Simulation summary

TiFePtZn (F-43m) by PBEsol -> ρ 11.48 g/cm³, average nearest-neighbor distance 2.577 angstrom, lattice constant a 5.950 angstrom, ⟨d_NN⟩ (Fe site, 8-fold coordination) 2.577 angstrom
SnZn₅S₃TeSe₂ (Cm) by r2SCAN -> ρ 4.822 g/cm³, average nearest-neighbor distance 2.387 angstrom, lattice constant a 20.95 angstrom, lattice parameter b 3.951 angstrom, lattice parameter c 6.895 angstrom, β angle of the conventional unit cell 93.39 degrees
MgScCuZn (P-43m) by r2SCAN -> ρ 4.835 g/cm³, average nearest-neighbor distance 2.777 angstrom, lattice constant a 6.481 angstrom
LaMnO3 (C2/m) by r2SCAN (remark: not the ground state) -> ρ 6.616 g/cm³, average nearest-neighbor distance 1.992 angstrom, lattice constant a 9.540 angstrom, lattice parameter b 5.474 angstrom, lattice parameter c 5.577 angstrom, β angle of the conventional unit cell 123.5 degrees [lab value: LaMnO3 (distorted perovskite, pseudocubic): density = 6.89 g/cm³ (calculated from crystal structure)]
HfRhPb (Pnma) by r2SCAN -> ρ 13.38 g/cm³, average nearest-neighbor distance 2.749 angstrom, lattice constant a 6.951 angstrom, lattice parameter b 4.265 angstrom, lattice parameter c 8.181 angstrom, ⟨d_NN⟩ (Pb site, 9-fold coordination) 2.944 angstrom
Heusler Ni₂VAl by PBEsol -> ρ 6.894 g/cm³, average nearest-neighbor distance 2.481 angstrom, lattice constant a 5.730 angstrom, ⟨d_NN⟩ (Ni site, 8-fold coordination) 2.481 angstrom [lab value: a = 5.8 Å]
ordered Zr₀.₂₅Hf₀.₇₅Se₂ (R-3m) by r²SCAN+rVV10 -> ρ 6.701 g/cm³, average nearest-neighbor distance 2.669 angstrom, lattice constant a 7.524 angstrom, lattice parameter c 19.09 angstrom, ⟨d_NN⟩ (Hf site, 6-fold coordination) 2.667 angstrom
B2 ZnO by r2SCAN -> ρ 7.247 g/cm³, lattice constant a 2.652 angstrom, ⟨d_NN⟩ (Zn site, 8-fold coordination) 2.296 angstrom [lab value: ZnO (wurtzite, P63mc): density = 5.675 g/cm³ (298 K, X-ray)]